M06-2X run on InYAl2N4 (P3m1), -3% biaxial strain in the (0001) plane finished: calculated smallest direct gap = 5.174 eV
HSE06 hybrid DFT run on Cu₄Zn₂SiGeSe₆Te₂ (No. 6) finished: calculated bandgap energy = 0.89 eV
r2SCAN meta-GGA run on MnCo₂Al (No. 225) finished: E_f = -0.38 eV/atom; vs measured: MnCo2Al (alloy, Pm-3m): formation enthalpy = -110.4 kJ/mol (298 K, high-temperature direct synthesis calorimetry)
EV93 run on Ag2SbScSe4 (Ama2) finished: calculated smallest direct gap = 0.810 eV
HSE06 hybrid DFT run on NaBaCoH6 (F-43m) finished: CBM effective mass = 1.05 m_e
r²SCAN+D3(BJ) run on β-vanadium(V) oxide (No. 11), +2% [010] uniaxial strain finished: lattice constant a = 6.224 angstrom, cell parameter along the b axis = 3.620 angstrom, length of lattice vector c = 6.945 angstrom, volumetric mass density = 3.861 g/cm^3, mean nearest-neighbour (NN) spacing = 1.706 angstrom, d_min(O–first shell) = 1.575 angstrom; vs measured: V2O5 (beta, monoclinic high-pressure polymorph, P21/m): a = 7.114 Å (powder, crystal structure data from earlier work, on the paper's own axes); unstrained V2O5 (orthorhombic, Pmmn): density = 3.35 g/cm³
DFT (PBEsol) run on Sn₄SiGe₃ (No. 160), -1.5% [0001] uniaxial strain finished: N(E) within ~0.2 eV of EF = 0.126 states/eV per atom, strain-induced change in total energy = 1.798 meV per atom, uniaxial normal stress (compression negative) = -1.278 GPa
OFR2 run on CoPt₆In (No. 123) (remark: not the ground state) finished: volume per atom = 15.1 Å3/atom
DFT-LDA run on SnGe₄S₃Te₂ (No. 160), (0001) in-plane biaxial strain of +2.4%, no out-of-plane cell relaxation (remark: doubtful: it relaxed to a cell whose proportions differ from the given one's by over 8%) finished: hole effective mass mh* harmonically averaged over directions = 0.133 m_e, strain-induced change in total energy = 11.17 meV per atom, avg. in-plane stress (+ = tension) = 3.102 GPa
GLLB-SC run on Cd₃Zn₂STe₄ (No. 8), under an applied pressure of 3 GPa finished: calculated bandgap energy = 1.60 eV
r2SCAN meta-GGA run on Ta5Mn4Rh (P4/mmm) (remark: doubtful: two programs disagree under PBEsol) finished: length of lattice vector c = 15.57 angstrom
r2SCAN meta-GGA run on CaS₂O₅ (No. 15) (remark: doubtful: it includes the strain energy of another functional's geometry) finished: E_f = -1.87 eV/atom
MS0 run on NaAlW₂O₈ (sodium aluminum tungstate) (No. 164) finished: median optical excitation energy = 8.498 eV
HSE06 hybrid DFT run on NiAs-type PtSb finished: volume per atom = 20.6 Å3/atom; vs measured: volume = 20.10 Å³/atom (diffraction)
BEEF-vdW run on CaSn₂Te₃ (No. 164), (0001) in-plane biaxial strain of +2%, no out-of-plane cell relaxation finished: CBM effective mass = 0.18 m_e
WC run on Sr₂Pd₄ZnPb₃ (No. 115) (remark: doubtful: it includes the strain energy of another functional's geometry) finished: E_f = -0.48 eV/atom